Compound, Space group, System, Theory, Calculated smallest direct gap [eV], observed
WSSe, -, "sheet, -1% biaxial strain in its plane", PBEsol, 1.728, -
anti-Ruddlesden-Popper Ca4P2O, -, -, LDA, 1.360, -
Na2Cu2MoO6, "C2, No. 5", -, r2SCAN+rVV10, 1.495, -
InAl2As3, "P3m1, No. 156", -, GW (G0W0 from LDA), 1.181, -
SrCa2F6, P-3m1, -, HSE03, 9.184, -
BiSb3Se2Te4, -, "sheet, +1% uniaxial strain along a shortest lattice vector", PBE, 0.939, -
CsI, "Fm-3m, No. 225", "biaxial ε∥ = +1.5%, (001) plane", GW (G0W0 from PBE), 5.919, "unstrained CsI (Pm-3m): band gap 6.1 eV (300 K, Tl-activated scintillator)"
LaBiAl2O6, "R32, No. 155", external pressure of 8 GPa, HSE06@PBE, 4.189, -
Cu2O, "Pn-3m, No. 224", "biaxial ε∥ = -1.5%, (001) plane", PBE0, 2.839, unstrained Cu2O (Pn-3m): band gap 2.1 eV (direct)
BaSrTi2O6, Pm, -, PBE, 2.471, "BaSrTi2O6 (alloy, Pm-3m): smallest direct gap 3.96 eV (film, optical transmittance)"
rutile ZnF2, "P4_2/mnm, No. 136", -3% [001] uniaxial strain, HSE06@PBE, 6.081, unstrained ZnF2 (P42/mnm): band gap 7.0 eV
BaSrZrSnO6, "F-43m, No. 216", "+1.6% biaxial strain in (001), no Poisson relaxation", HSE06@PBE, 5.791, -